Computed values

Rh2SiTe2 (space group P-3m1)
functional: r2SCAN meta-GGA
formation energy per atom: -0.4 eV per atom

NaLi3I4 (space group Pm-3m)
functional: HSE06 hybrid DFT
formation energy per atom: -1.3 eV per atom

orthorhombic Ba₂AuGe (space group Imma)
functional: DFT (PBE)
formation energy per atom: -0.7 eV per atom

orthorhombic ThPd (space group Pnma)
functional: r2SCAN+rVV10
formation energy per atom: -0.7 eV per atom

orthorhombic Th₃Cu₄Sn₄ (space group Immm)
functional: DFT (PBEsol)
formation energy per atom: -0.4 eV per atom

monoclinic Rh₆Ir₄Ge (space group C2/m)
functional: r2SCAN meta-GGA
formation energy per atom: -0.1 eV per atom

hexagonal Cs₂Pt₃Tl₅ (space group P6/mmm)
functional: r2SCAN meta-GGA
formation energy per atom: -0.2 eV per atom

Hf4Ir2Ga16H (space group I4mm), no spin
functional: r2SCAN meta-GGA
formation energy per atom: -0.4 eV per atom

CdTh(AsO4)2 (space group I-4m2)
functional: r2SCAN+rVV10
formation energy per atom: -2.2 eV per atom

hexagonal Y₂Mg₂Nb₃B₁₂ (space group P-6m2)
functional: r2SCAN meta-GGA
formation energy per atom: -0.6 eV per atom

orthorhombic HfZrGa₃Bi (space group Cmcm)
functional: r2SCAN meta-GGA
formation energy per atom: -0.5 eV per atom

orthorhombic PdAu (space group Pmma)
functional: r2SCAN meta-GGA
formation energy per atom: -0.1 eV per atom

orthorhombic InAlSiS₄ (space group I222)
functional: r2SCAN meta-GGA
formation energy per atom: -0.9 eV per atom

tetragonal TaO(PO₄) (space group P4/n)
functional: r2SCAN+rVV10
formation energy per atom: -2.8 eV per atom

Hf2RhAl3 (space group R-3m)
functional: r2SCAN+rVV10
formation energy per atom: -0.7 eV per atom

tetragonal HfMoS (space group P4/nmm)
functional: r2SCAN+rVV10
formation energy per atom: -1.0 eV per atom

orthorhombic BiCl₃ (space group Cmcm)
functional: r2SCAN+rVV10
formation energy per atom: -1.2 eV per atom
measured: BiCl3 (phase not stated): formation enthalpy -379.1 kJ/mol, or -0.9823 eV/atom (298 K)

rhombohedral ordered Ba₀.₅Ca₀.₅TiO₃ (space group R3m)
functional: r2SCAN meta-GGA
formation energy per atom: -3.4 eV per atom

tetragonal LaPt₂Si₂ (space group P4/nmm)
functional: r2SCAN meta-GGA
formation energy per atom: -1.2 eV per atom

rhombohedral Ra₃Pd₈ (space group R3m)
functional: r2SCAN meta-GGA
formation energy per atom: -0.4 eV per atom

CaBeF4 (space group I41/amd)
functional: r2SCAN+rVV10
formation energy per atom: -3.9 eV per atom

orthorhombic ZnBeF₄ (space group Cmcm)
functional: r2SCAN meta-GGA
formation energy per atom: -3.0 eV per atom

3R-CuFeO₂
functional: r2SCAN+U
formation energy per atom: -1.3 eV per atom
measured: formation enthalpy -512.9 kJ/mol (298 K, Kubaschewski's thermochemical tables)

rhombohedral SrNb₂O₃(PO₄)₂ (space group R-3c)
functional: r2SCAN meta-GGA
formation energy per atom: -2.8 eV per atom